First-principles data

## pyrochlore cadmium pyrotantalate, ε_[110] = +3%, uniaxial
PBEsol results
density: 8.155 g cm⁻³
avg. NN distance rNN: 2.047 Å
shortest Cd–neighbor distance in the first coordination shell: 2.240 Å
maximum first-shell Cd–neighbour separation r_max: 2.283 Å
average Poisson strain: -0.799 %

## ordered ZrS1.5Se0.5 in P3m1, trigonal
rev-vdW-DF2 results
density: 4.224 g cm⁻³
avg. NN distance rNN: 2.587 Å
a: 3.686 Å
unit-cell parameter c: 11.95 Å
⟨d⟩ from the Zr site to its 6 NNs: 2.599 Å

## CoIrPAs in Pmm2, orthorhombic
r²SCAN results
density: 10.39 g cm⁻³
avg. NN distance rNN: 2.365 Å
a: 3.521 Å
unit cell dimension b: 5.349 Å
unit-cell parameter c: 6.060 Å
⟨d⟩ from the Ir site to its 8 NNs: 2.533 Å

## Fe2Co4SbSi in R-3m, rhombohedral
PBE results
density: 8.431 g cm⁻³
avg. NN distance rNN: 2.389 Å
a: 4.043 Å
unit-cell parameter c: 20.76 Å
⟨d⟩ from the Sb site to its 8 NNs: 2.638 Å

## TaMoS3Se in P3m1
PBE+D3(BJ) results
density: 6.720 g cm⁻³
avg. NN distance rNN: 2.454 Å
a: 3.259 Å
unit-cell parameter c: 12.14 Å
⟨d⟩ from the Mo site to its 6 NNs: 2.472 Å

## CaTi2S4 in Imma
PBEsol results
density: 3.031 g cm⁻³
avg. NN distance rNN: 2.389 Å
a: 7.200 Å
unit cell dimension b: 7.555 Å
unit-cell parameter c: 10.64 Å
minimum nearest-neighbour distance for Ti: 2.265 Å

## Hg5ZnSSe5 in Pm, monoclinic
PBE results
density: 7.176 g cm⁻³
avg. NN distance rNN: 2.613 Å
a: 7.520 Å
unit cell dimension b: 4.315 Å
unit-cell parameter c: 10.66 Å
conventional-cell β: 90.15 deg

## ordered Hf0.25Zr0.75Se2 in Cmmm, orthorhombic
r²SCAN results
density: 6.368 g cm⁻³
avg. NN distance rNN: 2.800 Å
a: 9.716 Å
unit cell dimension b: 13.20 Å
unit-cell parameter c: 4.408 Å
⟨d⟩ from the Se site to its 4 NNs: 2.847 Å

## LiMgP in P4/nmm
PBEsol results
density: 2.196 g cm⁻³
avg. NN distance rNN: 2.530 Å
a: 3.805 Å
unit-cell parameter c: 6.497 Å
⟨d⟩ from the P site to its 9 NNs: 2.631 Å

## As2SeTe2 in R-3m
PBE+D3(BJ) results
density: 6.305 g cm⁻³
avg. NN distance rNN: 2.805 Å
a: 3.948 Å
unit-cell parameter c: 28.33 Å
minimum nearest-neighbour distance for Te: 2.803 Å

## Ba2HfZrO6 in P4/mmm, tetragonal, pressurized to 12 GPa
PBE results
density: 7.615 g cm⁻³
avg. NN distance rNN: 2.225 Å
⟨d⟩ from the Ba site to its 12 NNs: 2.912 Å

## WMo2VSeO7 in Cm
PBE+D3(BJ) results
density: 6.806 g cm⁻³
avg. NN distance rNN: 2.043 Å
a: 22.16 Å
unit cell dimension b: 2.828 Å
unit-cell parameter c: 4.928 Å
conventional-cell β: 102.6 deg

## Au3Zn in Pm-3m, cubic
PBEsol results
density: 16.76 g cm⁻³
avg. NN distance rNN: 2.844 Å
a: 4.021 Å
⟨d⟩ from the Zn site to its 12 NNs: 2.844 Å

## SbVF8 in C2/m, monoclinic
PBE+D3(BJ) results
density: 3.954 g cm⁻³
avg. NN distance rNN: 1.910 Å
a: 9.144 Å
unit cell dimension b: 4.074 Å
unit-cell parameter c: 8.114 Å
conventional-cell β: 115.5 deg

## Fe3PtB4 in Imm2, orthorhombic
PBEsol results
density: 9.915 g cm⁻³
avg. NN distance rNN: 1.975 Å
a: 2.984 Å
unit cell dimension b: 3.012 Å
unit-cell parameter c: 15.12 Å
⟨d⟩ from the Pt site to its 7 NNs: 2.272 Å

## distrontium nitride in R-3m, rhombohedral
PBE results
density: 3.510 g cm⁻³
avg. NN distance rNN: 2.611 Å
a: 3.850 Å
unit-cell parameter c: 20.93 Å
⟨d⟩ from the Sr site to its 3 NNs: 2.611 Å
expt.: density = 3.547 g/cm³ (X-ray), a = 3.857, c = 20.696 Å (anti-CdCl2 type, neutron powder diffraction)

## RuMoN2 in P4/mmm, tetragonal
PBEsol results
density: 9.545 g cm⁻³
avg. NN distance rNN: 2.125 Å
a: 3.035 Å
unit-cell parameter c: 4.249 Å
⟨d⟩ from the Ru site to its 6 NNs: 2.139 Å

## KTlCl2 in P-3m1, trigonal
PBE results
density: 3.898 g cm⁻³
avg. NN distance rNN: 3.208 Å
a: 4.447 Å
unit-cell parameter c: 7.821 Å
⟨d⟩ from the Cl site to its 6 NNs: 3.227 Å

## BiMnO3 in R3
PBEsol results
remark: not the ground state
density: 8.709 g cm⁻³
avg. NN distance rNN: 2.010 Å
a: 5.527 Å
unit-cell parameter c: 13.49 Å
⟨d⟩ from the Mn site to its 6 NNs: 2.003 Å
expt.: BiMnO3 (perovskite): density = 8.43 g/cm³ (from unit-cell volume)

## ZrSnTe in P4/nmm, tetragonal
PBE results
density: 7.565 g cm⁻³
avg. NN distance rNN: 3.020 Å
a: 4.104 Å
unit-cell parameter c: 8.797 Å
⟨d⟩ from the Sn site to its 8 NNs: 3.002 Å
expt.: density = 7.826 g/cm³ (tetragonal, calculated from X-ray cell), a = 4.055, c = 8.711 Å

## Zr2AlN MAX phase
PBEsol results
density: 5.770 g cm⁻³
avg. NN distance rNN: 2.428 Å
a: 3.222 Å
unit-cell parameter c: 14.31 Å
⟨d⟩ from the Zr site to its 3 NNs: 2.248 Å

## WVSi2 in Pmc21, orthorhombic
PBE results
density: 8.708 g cm⁻³
avg. NN distance rNN: 2.459 Å
a: 4.049 Å
unit cell dimension b: 4.730 Å
unit-cell parameter c: 5.793 Å
⟨d⟩ from the V site to its 7 NNs: 2.548 Å

## IrCoNiSi6 in I4mm, tetragonal
PBE results
density: 6.345 g cm⁻³
avg. NN distance rNN: 2.353 Å
a: 3.866 Å
unit-cell parameter c: 16.75 Å
⟨d⟩ from the Ir site to its 8 NNs: 2.464 Å

## Be12Cr in I4/mmm
PBEsol results
density: 2.492 g cm⁻³
avg. NN distance rNN: 2.143 Å
a: 7.201 Å
unit-cell parameter c: 4.115 Å
⟨d⟩ from the Cr site to its 20 NNs: 2.622 Å
expt.: density = 2.437 g/cm³ (X-ray density), a = 7.234, c = 4.176 Å (ThMn12 type)

## GeSiC2 in P3m1
PBEsol results
density: 4.622 g cm⁻³
avg. NN distance rNN: 1.918 Å
a: 3.160 Å
unit-cell parameter c: 10.36 Å
⟨d⟩ from the Ge site to its 4 NNs: 1.961 Å

## InGaAsSb in Pm, monoclinic
r²SCAN results
density: 5.505 g cm⁻³
avg. NN distance rNN: 2.580 Å

## lead dibromide in P63mc, hexagonal
rev-vdW-DF2 results
density: 5.739 g cm⁻³
avg. NN distance rNN: 3.058 Å
a: 4.421 Å
unit-cell parameter c: 12.54 Å
⟨d⟩ from the Br site to its 3 NNs: 3.058 Å
expt.: PbBr2 (Pnma): density = 6.66 g/cm³ (298 K)

## Zr2AlC MAX phase
r²SCAN results
density: 5.287 g cm⁻³
avg. NN distance rNN: 2.486 Å
a: 3.319 Å
unit-cell parameter c: 14.58 Å
⟨d⟩ from the Zr site to its 3 NNs: 2.297 Å
expt.: density = 5.3 g/cm³ (theoretical density from lattice parameters), a = 3.32, c = 14.56 Å

## MgMn2S4 in Fd-3m, cubic, ε_[110] = -3%, uniaxial
LDA results
density: 3.793 g cm⁻³
avg. NN distance rNN: 2.301 Å
shortest Mg–neighbor distance in the first coordination shell: 2.358 Å
maximum first-shell Mg–neighbour separation r_max: 2.364 Å
average Poisson strain: 1.103 %

## ordered Ta0.25Nb0.75P in Cmmm, orthorhombic
PBE results
density: 7.444 g cm⁻³
avg. NN distance rNN: 2.530 Å
a: 7.150 Å
unit cell dimension b: 10.14 Å
unit-cell parameter c: 3.591 Å
⟨d⟩ from the P site to its 6 NNs: 2.534 Å

## ordered Sn0.75Si0.25O2 in Pmm2, orthorhombic
PBEsol results
density: 6.401 g cm⁻³
avg. NN distance rNN: 1.923 Å
a: 6.544 Å
unit cell dimension b: 6.586 Å
unit-cell parameter c: 6.166 Å

## ordered Hf0.5Ti0.5Se2 in Pc, monoclinic
PBE results
density: 6.836 g cm⁻³
avg. NN distance rNN: 2.577 Å
a: 6.357 Å
unit cell dimension b: 6.311 Å
unit-cell parameter c: 6.566 Å
conventional-cell β: 90.80 deg